DFT results

Formula & Symmetry & Case & Method & Remark & Result & experiment \\
\hline
TaSi2 & Fddd & +2.25% shear strain between [100] and [001] & optPBE-vdW & - & average DOS within approximately ±0.2 eV of the Fermi level 0.257 states/eV per atom; strain energy 3.173 meV/atom; shearing stress (τ) 2.966 GPa & - \\
tetragonal ordered In$_{0.5}$Al$_{0.5}$Ge & P4/mmm & - & PET-MAD-S 1.6 (machine-learned potential) & without LO-TO splitting & top zone-centre optical mode 199 cm⁻¹ & - \\
orthorhombic ordered AgCuAl$_{2.5}$In$_{1.5}$ & Fmm2 & - & PET-OMat-S (machine-learned potential) & - & volume per atom 19.6 A^3/atom & - \\
MnAl & Pm-3m & +0.8% biaxial strain in the (110) plane & r2SCAN & without LO-TO splitting & top zone-centre optical mode 309 cm⁻¹ & - \\
BaCaSnF8 & Cm & - & PBEsol & - & static k value 8.6 & - \\
orthorhombic Sn$_2$Ge$_4$SiC & Fmm2 & - & SevenNet-0 (machine-learned potential) & doubtful: it relaxed to a cell whose proportions differ from the given one's by over 8% & lowest zone-center optical phonon frequency (negative if imaginary) 59.40 cm⁻¹ & - \\
TiSi3C4 & P-4m2 & at 4 GPa & DD-r2SCANH & - & calculated band gap 1.90 eV & - \\
monoclinic PdCu & C2/m & - & HSE06 & - & volume per atom 13.5 A^3/atom & PdCu (Pm-3m): volume = 13.34 Å³/atom (diffraction) \\